Simulation summary

Within MACE-MPA-0 (machine-learned potential), ordered CdGe₀.₅Si₀.₅O₃ in R3, #146 is found to have an elastic stiffness coefficient c44 of 28.56 GPa, a polycrystalline Poisson's ratio ν (Hill average) of 0.340, an isotropic aggregate V_P of 6.016 km s⁻¹, a polycrystalline transverse sound velocity of 2.964 km s⁻¹ and a Debye temperature (elastic) of 442.0 K. Within MACE-MPA-0 (machine-learned potential), SrNb₃C₆ in R3m, #160 is found to have an elastic stiffness coefficient c44 of 30.07 GPa. Within MACE-MPA-0 (machine-learned potential), La₃RuAl₂O₉ in P4/mmm, #123 is found to have an elastic stiffness coefficient c44 of 65.30 GPa, a polycrystalline Poisson's ratio ν (Hill average) of 0.319, an isotropic aggregate V_P of 6.805 km s⁻¹, a polycrystalline transverse sound velocity of 3.507 km s⁻¹ and a Debye temperature (elastic) of 516.4 K. SnSi₄C in P3m1, #156 was studied in MACE-MPA-0 (machine-learned potential) (remark: doubtful: it relaxed to a cell whose proportions differ from the given one's by over 8%), where its elastic stiffness coefficient c44 equals 9.43 GPa, its polycrystalline Poisson's ratio ν (Hill average) equals 0.414, its Vickers hardness predicted by an empirical model equals 1.723 GPa, its isotropic aggregate V_P equals 4.612 km s⁻¹, its polycrystalline transverse sound velocity equals 1.768 km s⁻¹ and its Debye temperature (elastic) equals 226.0 K. Within Stillinger-Weber (force field), HgZnSe2 in P3m1 is found to have an elastic stiffness coefficient c44 of 17.43 GPa. Within GGA-PBEsol, CdCu₃SnSiO₈ in R3m, #160 is found to have an elastic stiffness coefficient c44 of 39.30 GPa, a maximum atom-resolved spin moment of 0.601 μB, a polycrystalline Poisson's ratio ν (Hill average) of 0.397, an isotropic aggregate V_P of 5.482 km s⁻¹, a polycrystalline transverse sound velocity of 2.268 km s⁻¹ and a Debye temperature (elastic) of 341.5 K. Within PET-OMat-S (machine-learned potential), PrAlO₂S in P4/mmm, #123 is found to have an elastic stiffness coefficient c44 of 59.62 GPa and a polycrystalline Poisson's ratio ν (Hill average) of 0.271. Within rev-vdW-DF2, Au is found to have an elastic stiffness coefficient c44 of 33.15 GPa, a polycrystalline Poisson's ratio ν (Hill average) of 0.434, an isotropic aggregate V_P of 3.181 km s⁻¹, a polycrystalline transverse sound velocity of 1.088 km s⁻¹ and a Debye temperature (elastic) of 141.7 K. Experimentally, it has a C44 of 42 GPa (fcc, 298 K), a Poisson's ratio of 0.42 (fcc, as drawn), a longitudinal speed of sound of 3240 m/s (293 K, hard drawn), a transverse speed of sound of 1200 m/s (293 K, hard-drawn) and a Debye temperature of 165 K (low-temperature value). ordered Cd₀.₅Hg₀.₅S₀.₅Te₀.₅ in R3m, #160 was studied in GGA-PBE (remark: doubtful), where its elastic stiffness coefficient c44 equals 11.02 GPa, its polycrystalline Poisson's ratio ν (Hill average) equals 0.358, its isotropic aggregate V_P equals 3.013 km s⁻¹, its polycrystalline transverse sound velocity equals 1.419 km s⁻¹ and its Debye temperature (elastic) equals 150.0 K. RuNi₂AgAl₄ in R-3m, #166 was studied in PET-OMat-S (machine-learned potential), where its elastic stiffness coefficient c44 equals 54.25 GPa, its polycrystalline Poisson's ratio ν (Hill average) equals 0.329, its isotropic aggregate V_P equals 5.797 km s⁻¹, its polycrystalline transverse sound velocity equals 2.929 km s⁻¹ and its Debye temperature (elastic) equals 410.7 K. In5Al2Sb7 in R3m was studied in MACE-MPA-0 (machine-learned potential), where its elastic stiffness coefficient c44 equals 15.73 GPa. Mg₆SeTe₅ in P3m1, #156 was studied in MACE-MPA-0 (machine-learned potential), where its elastic stiffness coefficient c44 equals 10.46 GPa, its polycrystalline Poisson's ratio ν (Hill average) equals 0.352, its isotropic aggregate V_P equals 3.917 km s⁻¹, its polycrystalline transverse sound velocity equals 1.872 km s⁻¹ and its Debye temperature (elastic) equals 195.5 K. Within GGA-PBEsol, RuPtAgAl in F-43m, #216 is found to have an elastic stiffness coefficient c44 of 93.87 GPa, a polycrystalline Poisson's ratio ν (Hill average) of 0.376, an isotropic aggregate V_P of 4.787 km s⁻¹, a polycrystalline transverse sound velocity of 2.133 km s⁻¹ and a Debye temperature (elastic) of 293.2 K. AgCrTe₂ in P-3m1, #164 was studied in PET-OMat-S (machine-learned potential), where its elastic stiffness coefficient c44 equals 11.54 GPa, its polycrystalline Poisson's ratio ν (Hill average) equals 0.382, its isotropic aggregate V_P equals 3.276 km s⁻¹, its polycrystalline transverse sound velocity equals 1.434 km s⁻¹ and its Debye temperature (elastic) equals 167.0 K. Li₂HfN₂ in P-3m1, #164 was studied in MACE-MPA-0 (machine-learned potential), where its elastic stiffness coefficient c44 equals 115.5 GPa, its polycrystalline Poisson's ratio ν (Hill average) equals 0.171, its isotropic aggregate V_P equals 6.607 km s⁻¹, its polycrystalline transverse sound velocity equals 4.164 km s⁻¹ and its Debye temperature (elastic) equals 633.4 K. In₆PAs₂Sb₃ in P3m1, #156 was studied in r²SCAN, where its elastic stiffness coefficient c44 equals 22.11 GPa, its polycrystalline Poisson's ratio ν (Hill average) equals 0.289, its Vickers hardness predicted by an empirical model equals 3.734 GPa, its isotropic aggregate V_P equals 3.908 km s⁻¹, its polycrystalline transverse sound velocity equals 2.128 km s⁻¹ and its Debye temperature (elastic) equals 224.3 K. Within MACE-MPA-0 (machine-learned potential), ordered Zn₀.₅Hg₀.₅Se₀.₅Te₀.₅ in P3m1, #156 is found to have an elastic stiffness coefficient c44 of 14.77 GPa, a polycrystalline Poisson's ratio ν (Hill average) of 0.321, an isotropic aggregate V_P of 3.135 km s⁻¹, a polycrystalline transverse sound velocity of 1.610 km s⁻¹ and a Debye temperature (elastic) of 172.3 K. TiN (at 9 GPa) was studied in GGA-PBE, where its elastic stiffness coefficient c44 equals 171.0 GPa, its polycrystalline Poisson's ratio ν (Hill average) equals 0.233, its isotropic aggregate V_P equals 10.32 km s⁻¹, its polycrystalline transverse sound velocity equals 6.084 km s⁻¹ and its Debye temperature (elastic) equals 954.4 K. Experiment gives TiN (Fm-3m) at ambient pressure a Poisson's ratio of 0.25, a longitudinal speed of sound of 9.4 km/s (Brillouin scattering) and a transverse speed of sound of 5.72 km/s (Brillouin scattering). Experiment gives TiN (cubic, Fm-3m) at ambient pressure a C44 of 163 GPa. Experiment gives TiN (rock-salt (B1), Fm-3m) at ambient pressure a Debye temperature of 636 K. YAlN₂ in P4/mmm, #123 (on the lattice of YScN2) was studied in SevenNet-0 (machine-learned potential), where its elastic stiffness coefficient c44 equals 113.7 GPa. Within PET-MAD-S 1.6 (machine-learned potential), NaAsSeTe in R3m, #160 is found to have an elastic stiffness coefficient c44 of 11.74 GPa, a polycrystalline Poisson's ratio ν (Hill average) of 0.336, an isotropic aggregate V_P of 3.353 km s⁻¹, a polycrystalline transverse sound velocity of 1.667 km s⁻¹ and a Debye temperature (elastic) of 187.9 K. Within PET-OMat-S (machine-learned potential), Hg₃Se₂Te in P3m1, #156 is found to have an elastic stiffness coefficient c44 of 11.52 GPa, a polycrystalline Poisson's ratio ν (Hill average) of 0.338, an isotropic aggregate V_P of 2.724 km s⁻¹, a polycrystalline transverse sound velocity of 1.347 km s⁻¹ and a Debye temperature (elastic) of 140.6 K. Co2AuIn2 in P3m1 was studied in PET-OMat-S (machine-learned potential), where its elastic stiffness coefficient c44 equals 34.35 GPa. t-ZrO₂ was studied in rigid-ion Morse (force field) (remark: doubtful: this method may have relaxed the cell to another structure than the given one), where its elastic stiffness coefficient c44 equals 111.1 GPa and its polycrystalline Poisson's ratio ν (Hill average) equals 0.273. In the lab, it shows a Poisson's ratio of 0.31 (tetragonal, TZP ceramic). CdHgZn2Te4 in P3m1 was studied in Stillinger-Weber (force field), where its elastic stiffness coefficient c44 equals 15.58 GPa. Within PET-OMat-S (machine-learned potential), HfVCN in R3m is found to have an elastic stiffness coefficient c44 of 145.8 GPa, a polycrystalline Poisson's ratio ν (Hill average) of 0.253, an isotropic aggregate V_P of 6.635 km s⁻¹, a polycrystalline transverse sound velocity of 3.817 km s⁻¹ and a Debye temperature (elastic) of 575.5 K. InSbSe2Te in R3m was studied in PET-OMAD-S+D3(BJ) (machine-learned potential), where its elastic stiffness coefficient c44 equals 21.79 GPa and its polycrystalline Poisson's ratio ν (Hill average) equals 0.323. Pt₄Bi₇Sb in R3, #146 was studied in SevenNet-l3i5 (machine-learned potential), where its elastic stiffness coefficient c44 equals 14.56 GPa. Within GGA-PBE, rutile SnO₂ (started as Pnnm) is found to have an elastic stiffness coefficient c44 of 84.57 GPa and an energy difference ΔE vs. the rutile-type polymorph of -0.01 meV atom⁻¹. As measured, it has a C44 of 103.7 GPa (single crystal). CsLaCl₄ in R-3m, #166 was studied in SevenNet-l3i5 (machine-learned potential), where its elastic stiffness coefficient c44 equals 10.27 GPa. MnAl₂B₆ in R-3m, #166 was studied in MACE-MPA-0 (machine-learned potential), where its elastic stiffness coefficient c44 equals 53.95 GPa, its polycrystalline Poisson's ratio ν (Hill average) equals 0.334, its isotropic aggregate V_P equals 9.719 km s⁻¹, its polycrystalline transverse sound velocity equals 4.848 km s⁻¹ and its Debye temperature (elastic) equals 805.3 K. ordered Sc₀.₂₅Ga₀.₅Al₀.₂₅N in P-42m, #111 was studied in MACE-MPA-0+D3(BJ) (machine-learned potential), where its elastic stiffness coefficient c44 equals 118.8 GPa, its polycrystalline Poisson's ratio ν (Hill average) equals 0.300, its isotropic aggregate V_P equals 7.620 km s⁻¹, its polycrystalline transverse sound velocity equals 4.070 km s⁻¹ and its Debye temperature (elastic) equals 594.3 K. Within GGA-PBEsol, CuAl2 in I4/mmm (on the lattice of RuAl2) is found to have an elastic stiffness coefficient c44 of 41.18 GPa.